Calculated properties

We ran LDA on Cr$_2$Tl (space group I4/mmm, #139) (+1.5% [001] uniaxial strain, lateral dimensions fixed) and found that its minimum optical phonon frequency ω$_{min}$ at the Γ point (imaginary modes negative) is 115.0 cm-1. When cubic ZrO2 (space group Fm-3m) is calculated with PBEsol, the electron band mass is 0.76 m_0. We ran PBE on ordered Mg$_{1.5}$Zn$_{0.5}$SiO$_4$ (space group R-3m, #166) (+2.4% (0001) biaxial strain) and found that its calculated min. direct gap is 3.050 eV. When ScInGa2O6 (space group R3) is calculated with PBE, the unit cell dimension a is 5.277 angstrom, the cell parameter along the c axis is 14.11 angstrom, the volumetric mass density is 5.786 g/cc, the average nearest-neighbor distance is 2.027 angstrom, the minimum first-shell distance around In is 2.115 angstrom and the first-shell In bond distance (max.) is 2.305 angstrom. When MnGeS$_2$ (space group C2/m, #12) (-1% (001) biaxial strain) is calculated with WC, the total magnetic moment per atom is 0.00 Bohr magnetons per atom. When YBi2O4Cl (space group P4/mmm) is calculated with PBE, the atomic volume is 17.5 Å³ per atom. Experimentally, it has a volume of 16.46 Å³/atom (diffraction). We ran PET-OMat-S (machine-learned potential) on Ga$_3$P$_2$As (space group P3m1, #156) (+1.5% strain applied along the [0001] axis) (remark: without LO-TO splitting) and found that its maximum zone-center phonon frequency (no LO-TO splitting) is 346 cm-1. We ran PET-OMat-S (machine-learned potential) on TaNbCN (space group Pmn21) and found that its ΔE relative to the Cm ordered structure (75% unlike pairs) is 0.937 meV atom⁻¹.